Simulation summary

With vdW-DF3-opt1, we obtain for ordered ZnS0.75Te0.25 (R3m, rhombohedral) a volume of 21.4 Å³ per atom.
Calculations on B20 PtAl (P213) (+0.8% biaxial strain in the (111) plane) with CHGNet 0.3.0 (machine-learned potential) (remark: without LO-TO splitting) yield a highest zone-center phonon frequency of 277 cm⁻¹.
Calculations on ordered Ba0.5Sr0.5NiRuGe2 (C222, orthorhombic) with PBEsol yield a formation energy of -0.49 eV per atom.
Calculations on wolframite InTaO4 with PBEsol yield an elastic Debye temperature of 428.5 K.
With r²SCAN, we obtain for TaV2SiC4 (P3m1) (+2% biaxial strain in the (10-10) plane) (remark: without LO-TO splitting) a highest zone-center phonon frequency of 723 cm⁻¹.
With LDA, we obtain for Cu3AsSe4 (P-43m, cubic) (under an applied pressure of 1 GPa) a volume of 20.5 Å³ per atom.
With r²SCAN, we obtain for ordered Al1.5In0.5S3 (R3, rhombohedral) (keeping the Sc3InS6 lattice) a mean distance to the nearest neighbour of 2.510 Å and a mean distance from the Al site to its 6 nearest neighbours of 2.559 Å.
With DD-PBE0, we obtain for Ba2ZrSnO6 (Fm-3m, cubic) a calculated smallest direct gap of 6.500 eV. Experiment gives BaZr0.5Sn0.5O3 (alloy, Pm-3m) a band gap of 4.2 eV (UV-vis diffuse reflectance at room temperature).
Calculations on Cs2InBiIBr5 (P1, triclinic) with r²SCAN (remark: doubtful) yield a bulk modulus of 15 GPa.
Calculations on ordered Mg0.5Cd1.5SnO4 (R-3m, rhombohedral) with r²SCAN (remark: without LO-TO splitting) yield a highest zone-center phonon frequency of 686 cm⁻¹.
Calculations on AuSnSb (P3m1, trigonal) with PBEsol (remark: without LO-TO splitting) yield a highest zone-center phonon frequency of 132 cm⁻¹.
Calculations on HfTaAl2 (P4/mmm, tetragonal) with optB88-vdW (remark: doubtful) yield a mean Fermi velocity of 5.137 10⁵ m/s.
Calculations on pyrite-type GeO2 with HISS yield a volume of 8.4 Å³ per atom. In the lab, GeO2 (P42/mnm) shows a volume of 9.23 Å³/atom (diffraction).
Calculations on Zr2GeSi2 (C2/c, monoclinic) with r²SCAN yield a formation energy of -0.60 eV per atom.
Calculations on VPd2 (Immm, orthorhombic) (-1.6% axial strain in the [001] direction) with HSE06 yield a calculated band gap of 0.00 eV.
Calculations on wurtzite AlN (ε = +2% along [0001], all other strain components zero) with r²SCAN yield a calculated smallest direct gap of 4.847 eV. Experiment gives unstrained AlN (wurtzite, P63mc) a band gap of 6.2 eV (300 K, direct).
Calculations on BaCaSi (Pnma, orthorhombic) with r²SCAN (remark: without LO-TO splitting) yield a highest zone-center phonon frequency of 230 cm⁻¹.
With r²SCAN, we obtain for La3YTe4F4 (P2/m, monoclinic) a mean electron effective mass of 0.52 electron masses.
Calculations on Y4AsP2Se (P2/m, monoclinic) (+1.5% (001) biaxial strain, out-of-plane dimension fixed) with BEEF-vdW yield a calculated band gap of 0.00 eV.
Calculations on orthorhombic BeSiN2 (Pna21, orthorhombic) (under an applied pressure of 5 GPa) with r²SCAN yield a longest distance from Be to its first shell of neighbours of 1.765 Å and a change in volume of -2.019 %.
With PBEsol, we obtain for HfNb2C2 (R-3m) a bulk modulus of 239 GPa.
Calculations on V3Zn (Cmmm) with SevenNet-l3i5 (machine-learned potential) yield a volume of 13.6 Å³ per atom.
Calculations on ordered Ge0.25Si0.75 (Pmma, orthorhombic) with PBEsol yield a calculated band gap of 0.34 eV.
With PET-OMat-S (machine-learned potential), we obtain for NbIrZn (P-62m, hexagonal) a lowest optical phonon at the zone centre (negative if imaginary) of 60.60 cm⁻¹.